In experiments on AlSb (F-43m), the bulk modulus is 58.2 GPa. Calculations on AlSb [F-43m] with BLYP yield an incompressibility of 42 GPa.

Calculations on NaBa$_4$Sb$_3$O$_{12}$ [Im$\bar{3}$m, #229] with RPBE yield an E$_f$ of -1.9 eV per atom.

With B3LYP, we obtain for Sr$_2$SnSe$_5$ [P2$_1$2$_1$2, #18] an E$_f$ of -1.3 eV per atom.

As measured, ZrRu (Pm-3m) has a = 3.253 Å (diffraction). With optB88-vdW, we obtain for B2 ZrRu [Pm-3m] a lattice parameter a of 3.266 Å.

As measured, K2WO4 (C2/m) has a = 12.39, b = 6.105, c = 7.56 Å (crystal structure determination, on the paper's own axes). With B3LYP, we obtain for K$_2$WO$_4$ [C2/m, #12] a lattice parameter a of 12.536 Å, a lattice constant b of 6.278 Å, a c of 7.676 Å and a unit-cell angle β of 116.37 deg.

With PBE+D3, we obtain for C15 ScNi$_2$ a magnetization M of 0.0 μ_B/atom.

Calculations on CsCl-type FeAl with DFT-PBE yield a magnetization M of 0.3 μ_B/atom.

Calculations on nickelphosphide (Ni$_3$P) with BLYP yield a shear modulus (isotropic average) of 37.8 GPa, an orientation-averaged Young's modulus of 105 GPa, a ν$_{iso}$ of 0.394, a second-order elastic constant C$_{11}$ of 201 GPa, a second-order elastic constant C$_{12}$ of 150 GPa and a second-order elastic constant C$_{13}$ of 144 GPa.